We ran r2SCAN on NiAs-type MgSe in P63/mmc and found that its bulk modulus B is 66 GPa. In the lab, MgSe (Fm-3m) shows a bulk modulus of 62.8 GPa (powder, energy-dispersive X-ray diffraction under pressure).
We ran r2SCAN on Ba5Hf12N18 in P-31m and found that its bulk modulus B is 162 GPa.
We ran r2SCAN on ZrIn intermetallic in P4/mmm and found that its bulk modulus B is 101 GPa.
When La2TiRuO6 (lanthanum titanium ruthenium oxide) in P2_1/c is calculated with r2SCAN, the bulk modulus B is 190 GPa.